{"compound": "Rb (rubidium)", "space_group": "Im3̄m", "system": "+0.8% biaxial strain in the (001) plane", "expt.": "unstrained Rb (bcc, Im-3m): resistivity 13.1 μΩ cm (298 K)", "method": "DFT (PBEsol)", "remark": "doubtful: the k-mesh, or the interpolation on it, may be too coarse", "phonon-limited resistivity at 300 K [μΩ cm]": 13.9}
{"compound": "fluorite-type AuIn₂", "system": "+1.6% biaxial strain in the (001) plane", "expt.": "unstrained AuIn2 (Fm-3m): resistivity 8 μΩ cm (295 K, quoted from Jan et al.)", "method": "DFT (PBEsol)", "phonon-limited resistivity at 300 K [μΩ cm]": 8.1}
{"compound": "LiPt", "space_group": "P6̄m2", "method": "DFT (r2SCAN)", "phonon-limited resistivity at 300 K [μΩ cm]": 4.2}
{"compound": "VSb₂ (vanadium diantimonide)", "space_group": "I4/mcm", "method": "DFT (r2SCAN)", "phonon-limited resistivity at 300 K [μΩ cm]": 55.1}
{"compound": "epsilon-TiH2", "space_group": "I4/mmm", "expt.": "TiH2 (Fm-3m): resistivity 71 μΩ cm (polycrystal, 298 K, AC impedance at 10 Hz)", "method": "DFT (r2SCAN)", "phonon-limited resistivity at 300 K [μΩ cm]": 22.4}
{"compound": "Cr3Si-type trimolybdenum silicide", "expt.": "resistivity 21.6 μΩ cm (cubic)", "method": "DFT (PBEsol)", "phonon-limited resistivity at 300 K [μΩ cm]": 12.9}
{"compound": "CrB-type calcium monosilicide", "system": "-0.8% biaxial strain in the (001) plane", "expt.": "unstrained CaSi (Cmcm): resistivity 282 μΩ cm (polycrystal, 273 K)", "method": "DFT (PBEsol)", "phonon-limited resistivity at 300 K [μΩ cm]": 32.3}
{"compound": "L12 ZrIr3", "space_group": "Pm-3m", "method": "DFT (PBEsol)", "phonon-limited resistivity at 300 K [μΩ cm]": 10.2}
{"compound": "C₄Ta₃Ti", "space_group": "Cmmm", "method": "DFT (PBEsol)", "phonon-limited resistivity at 300 K [μΩ cm]": 15.2}
{"compound": "HfTaC2", "space_group": "P4/mmm", "system": "1 + 1 superlattice", "method": "DFT (PBEsol)", "remark": "doubtful", "phonon-limited resistivity at 300 K [μΩ cm]": 15.0}
{"compound": "cubic ReO3", "space_group": "Pm-3m", "expt.": "resistivity 6.95 μΩ cm (300 K)", "method": "DFT (r2SCAN)", "remark": "doubtful", "phonon-limited resistivity at 300 K [μΩ cm]": 5.7}
{"compound": "CsCl-type ruthenium aluminide", "system": "at 2.5 GPa", "expt.": "RuAl (Pm-3m) at ambient pressure: resistivity 14.3 μΩ cm (polycrystal, 300 K, van der Pauw)", "method": "DFT (r2SCAN)", "phonon-limited resistivity at 300 K [μΩ cm]": 6.6}
{"compound": "AgCuIrRh", "space_group": "P3m1", "method": "DFT (PBEsol)", "phonon-limited resistivity at 300 K [μΩ cm]": 12.1}
{"compound": "LaAlGe (lanthanum aluminum germanide)", "space_group": "I4₁md", "system": "+2.4% biaxial strain in the (001) plane", "expt.": "unstrained LaAlGe (body-centred tetragonal, LaPtSi type, I41md): resistivity 68 μΩ cm (single crystal, 300 K)", "method": "DFT (PBEsol)", "remark": "doubtful", "phonon-limited resistivity at 300 K [μΩ cm]": 52.8}
{"compound": "CsCl-type YZn", "expt.": "resistivity 30 μΩ cm (β' (ordered beta-brass type), single crystal, 298 K, approximate value)", "method": "DFT (PBEsol)", "phonon-limited resistivity at 300 K [μΩ cm]": 65.3}
{"compound": "Pt2Si", "space_group": "I4/mmm", "system": "at 2 GPa", "expt.": "Pt2Si (I4/mmm): resistivity 35.2 μΩ cm (film, 295 K, four-point probe)", "method": "DFT (PBEsol)", "phonon-limited resistivity at 300 K [μΩ cm]": 4.1}
{"compound": "face-centered cubic zirconium", "expt.": "Zr (hcp, P63/mmc): resistivity 41.7 μΩ cm (298 K)", "method": "DFT (r2SCAN)", "phonon-limited resistivity at 300 K [μΩ cm]": 34.8}
{"compound": "rock-salt scandium monosulfide", "system": "+2.25% uniaxial strain along [110]", "expt.": "unstrained ScS (Fm-3m): resistivity 20 μΩ cm (300 K)", "method": "DFT (PBEsol)", "remark": "doubtful", "phonon-limited resistivity at 300 K [μΩ cm]": 29.9}
{"compound": "CSnTi₂ MAX phase", "space_group": "P6₃/mmc", "system": "-1% uniaxial strain along [0001]", "method": "DFT (PBEsol)", "phonon-limited resistivity at 300 K [μΩ cm]": 13.2}
{"compound": "WP (tungsten phosphide)", "space_group": "P6₃/mmc", "expt.": "WP (orthorhombic MnP-type (B31), Pnma): resistivity 40 μΩ cm (single crystal, 295 K, four-probe resistivity)", "method": "DFT (r2SCAN)", "phonon-limited resistivity at 300 K [μΩ cm]": 20.4}
{"compound": "hexagonal close-packed magnesium", "system": "at 4 GPa", "expt.": "Mg (P63/mmc) at ambient pressure: resistivity 4.4 μΩ cm (293 K)", "method": "DFT (PBEsol)", "phonon-limited resistivity at 300 K [μΩ cm]": 3.2}
{"compound": "rock-salt LaSb", "space_group": "Fm-3m", "method": "DFT (PBEsol)", "remark": "doubtful", "phonon-limited resistivity at 300 K [μΩ cm]": 38.5}
{"compound": "AlB2-type vanadium diboride", "space_group": "P6/mmm", "system": "+4.5% shear strain between [0001] and [11-20]", "expt.": "unstrained VB2 (AlB2 type, P6/mmm): resistivity 16 μΩ cm (293 K)", "method": "DFT (r2SCAN)", "phonon-limited resistivity at 300 K [μΩ cm]": 8.5}
{"compound": "Pd", "space_group": "Fm-3m", "system": "at 20 GPa", "expt.": "Pd (Fm-3m) at ambient pressure: resistivity 11 μΩ cm (293 K)", "method": "DFT (r2SCAN)", "phonon-limited resistivity at 300 K [μΩ cm]": 6.7}
{"compound": "NbSiTa", "space_group": "P3m1", "method": "DFT (PBEsol)", "phonon-limited resistivity at 300 K [μΩ cm]": 22.5}
{"compound": "AlB2-type HfB2", "space_group": "P6/mmm", "system": "at 2.5 GPa", "expt.": "HfB2 (P6/mmm) at ambient pressure: resistivity 8.8 μΩ cm (293 K)", "method": "DFT (PBEsol)", "phonon-limited resistivity at 300 K [μΩ cm]": 4.5}
{"compound": "ZrLi", "space_group": "Pm-3m", "system": "on the lattice of ZrRu", "method": "DFT (r2SCAN)", "phonon-limited resistivity at 300 K [μΩ cm]": 33.5}
{"compound": "D022 tantalum trialuminide", "expt.": "resistivity 141.9 μΩ cm", "method": "DFT (r2SCAN)", "remark": "doubtful", "phonon-limited resistivity at 300 K [μΩ cm]": 23.0}
{"compound": "C₃Ti₂Zr", "space_group": "I4/mmm", "method": "DFT (PBEsol)", "phonon-limited resistivity at 300 K [μΩ cm]": 21.5}
{"compound": "Cu", "space_group": "Fm-3m", "system": "+0.75% biaxial strain in the (001) plane", "expt.": "unstrained Cu (Fm-3m): resistivity 1.67 μΩ cm (pure copper)", "method": "DFT (r2SCAN)", "phonon-limited resistivity at 300 K [μΩ cm]": 1.7}
{"compound": "PtRu₃", "space_group": "P6̄m2", "method": "DFT (PBEsol)", "phonon-limited resistivity at 300 K [μΩ cm]": 10.3}
{"compound": "NiAs-type IrSn", "system": "+0.8% biaxial strain in the (0001) plane", "method": "DFT (PBEsol)", "phonon-limited resistivity at 300 K [μΩ cm]": 9.6}